DFT results

- Mn4H7 in P63/mmc: r2SCAN+rVV10 volume 7.9 Å³ per atom
- Sn2 Te5 in No. 12: r²SCAN volume 33.8 Å³ per atom
- Br6 Cu2 Tc1 in No. 14: r²SCAN volume 25.6 Å³ per atom
- Ir1 Nb3 in No. 223: r²SCAN volume 17.1 Å³ per atom [observed: volume = 16.92 Å³/atom (diffraction)]
- O7 Se1 Te2 in No. 31: HSE06+D3 volume 15.0 Å³ per atom
- kesterite copper zinc silicon sulfide in No. 82: HSE06+D3 volume 17.6 Å³ per atom [observed: Cu2ZnSiS4 (Pmn21): volume = 18.26 Å³/atom (296 K, diffraction)]
- N1 O1 Ti3 in No. 12: r²SCAN volume 11.2 Å³ per atom
- aluminum monosulfide (AlS) in No. 160: r2SCAN+rVV10 volume 21.8 Å³ per atom